First-principles data

[DFT (r2SCAN)] gamma-magnesium orthosilicate: mean atomic volume = 9.4 Å³/atom [experimental value: volume 9.36 Å³/atom (diffraction)]